YSiGe (space group P2/c), 2 + 2 superlattice by PET-OMat-S (machine-learned potential) → formation energy from the elements -0.52 eV per atom
GeS2 (germanium(IV) sulfide) (space group I-42d, #122) by WC → cell volume per atom 23.4 Å^3/atom; vs expt.: volume 22.88 Å³/atom (diffraction)
Ni3Mo (space group Pm-3m, #221) by HSE → computed band gap 0.00 eV
BiAlCsH (space group P3m1, #156) by r²SCAN → formation energy from the elements -0.38 eV per atom
SnGeO4 (space group Cmmm) by HSE → cell volume per atom 10.6 Å^3/atom
ordered Ni2Al0.5Ga0.5SiGe2 (space group P1, #1), superlattice, 2/2 stacking by HSE (remark: doubtful: it includes the strain energy of another functional's geometry) → formation energy from the elements -0.31 eV per atom
FeCo2Ni2Pt (space group Amm2), 1 + 1 superlattice by r²SCAN → net magnetization 1.35 μB/atom
BaSi2 (space group P6/mmm) by LDA → DOS within ~0.4 eV of EF 0.509 states/eV per atom
BaMg2CuIn (space group I4mm) by MACE-MPA-0 (machine-learned potential) → formation energy from the elements -0.17 eV per atom
Pt3Ni3Ti4 (space group Amm2, #38), superlattice, 1/1 stacking by r²SCAN → avg. distance from Ni to its 12 NNs 2.725 angstrom
Pt2Pd2V (space group P4/m, #83), superlattice, 1/1 stacking by MS2 → DOS within ~0.4 eV of EF 1.079 states/eV per atom
Ta3Ti3Ge2 (space group R-3), 2 + 2 superlattice by GGA-PBEsol → DOS within ~0.4 eV of EF 1.197 states/eV per atom
ScSmP2 (space group R-3m, #166) by GGA-PBEsol → formation energy from the elements -1.40 eV per atom
Ir5WTi3Ta3 (space group Cmmm, #65), superlattice, 2/2 stacking by r²SCAN → ρ_calc 16.32 g/cm3, mean nearest-neighbour distance 2.675 angstrom, lattice parameter a 4.252 angstrom, length of lattice vector b 12.79 angstrom, c lattice constant 13.70 angstrom, avg. distance from Ti to its 14 NNs 2.854 angstrom
AlGaN2 (space group R3m), 2 + 2 superlattice by PET-MAD-S 1.6 (machine-learned potential) → cell volume per atom 10.9 Å^3/atom
Sc6BC (space group P2/m, #10), superlattice, 1/1 stacking by GGA-PBEsol → avg. distance from C to its 6 NNs 2.247 angstrom, avg. distance from B to its 6 NNs 2.373 angstrom
IrCu3 (space group P63/mmc, #194) by r²SCAN → formation energy from the elements 0.14 eV per atom
Cu2NbTi3 (space group P4/mmm, #123) by GGA-PBEsol → cell volume per atom 14.9 Å^3/atom
MoWPt4Co2 (space group C2/m), 2 + 2 superlattice by GGA-PBEsol → avg. distance from Mo to its 12 NNs 2.688 angstrom, avg. distance from W to its 12 NNs 2.684 angstrom
TlRbF2 (space group Pmma, #51), superlattice, 4/4 stacking by r2SCAN+rVV10 → avg. distance from Rb to its 5 NNs 2.728 angstrom
inverse Heusler CoFe2Si (space group F-43m, #216) by r²SCAN → net magnetization 1.30 μB/atom; vs expt.: saturation moment per atom 1.248 μB (inverse Heusler Xa (Hg2CuTi type))
PbSnTe2 (space group P-3m1, #164), superlattice, 3/3 stacking by LDA → computed band gap 0.00 eV
TiCoRhSi (space group Cmmm), 2 + 2 superlattice by GGA-PBEsol → DOS within ~0.4 eV of EF 0.652 states/eV per atom
tetragonal germanium arsenide by LDA → DOS within ~0.4 eV of EF 0.270 states/eV per atom